HfPt3Se5Te3 in P3m1, trigonal, Sb replacing Se (site 4 of 5), substituted fraction x = 1/15 | MS0 | density of states within about 0.4 eV of the Fermi energy 0.271 states/eV per atom
Fe3Ge in Pm-3m | r²SCAN | density of states within about 0.4 eV of the Fermi energy 0.494 states/eV per atom | DOS spin polarization near EF -5.87 % | largest local magnetic moment (spin contribution) 2.581 μB [observed: ordered moment 2.2 μB (for Fe, by magnetisation measurements)]
ScZn2Ga in P4/mmm, tetragonal | GGA-PBEsol | density of states within about 0.4 eV of the Fermi energy 0.546 states/eV per atom
Mg3Zr4 in P63/m, hexagonal | GGA-PBEsol | density of states within about 0.4 eV of the Fermi energy 0.880 states/eV per atom